Simulation summary

## AlGaCu2O4 (P-3m1), +1% axial strain in the [11-20] direction
PBEsol results
atomic volume: 10.5 Å^3/atom

## NbOBrI, isolated sheet, strained -1.5% along both in-plane axes
PBE results
thickness between the outermost atoms: 4.638 Å

## SnZrCo6Ge5 (P-6m2)
PET-OMat-S (machine-learned potential) results
enthalpy of formation: -0.29 eV per atom

## Cr4InAgSe8 (F-43m), (111)-plane biaxial strain: -0.75%
MACE-MPA-0 (machine-learned potential) results
energy difference ΔE with respect to the unstrained lattice: 0.837 meV/atom
mean in-plane stress (negative in compression): -0.789 GPa

## W3MoTe8 (P-6m2), +2.4% uniaxial strain along [11-20], other dimensions held
rev-vdW-DF2 results
mean NN distance: 2.734 Å
shortest W–neighbor distance in the first coordination shell: 2.735 Å
maximum first-shell bond length around tungsten: 2.750 Å

## MoTiCN (R3m)
LDA results
atomic volume: 9.7 Å^3/atom

## CdSnO2 (I4mm)
LDA results
atomic volume: 17.1 Å^3/atom

## Co2Sr3O5Cl2 (I4/mmm)
PBEsol results
lattice parameter a: 3.801 Å
c: 24.14 Å
mass per unit volume: 5.063 g/cc
mean NN distance: 2.228 Å
shortest Co–neighbor distance in the first coordination shell: 1.825 Å
maximum first-shell bond length around cobalt: 1.917 Å
measured: a = 3.914, c = 24.01 Å (diffraction)